DFT results

- Ir2RhAl3 (Cmmm), (001) in-plane biaxial strain of +1%: SCAN+rVV10 calculated energy gap 0.00 eV
- HfTi2N2 (Immm), under 10 GPa pressure: HSE06 calculated energy gap 0.00 eV
- γ-titanium aluminide: LDA calculated energy gap 0.00 eV [experiment: TiAl (phase not stated): band gap = 0 eV (metallic, no gap)]
- B3AlPSb3 (R3m): HSE06 calculated energy gap 0.00 eV
- W2CrSe4Te2 (P3m1): HSEsol (remark: not the ground state; doubtful) calculated energy gap 1.19 eV
- manganese telluride (P4_2/mnm): r²SCAN (remark: not the ground state) calculated energy gap 0.78 eV [experiment: MnTe (P63/mmc): band gap = 1.27 eV]
- HgInAsSe (Cm): PBEsol calculated energy gap 0.00 eV
- Au2N2C2SO (Pm), +1% biaxial strain in the (001) plane: TPSSh calculated energy gap 2.69 eV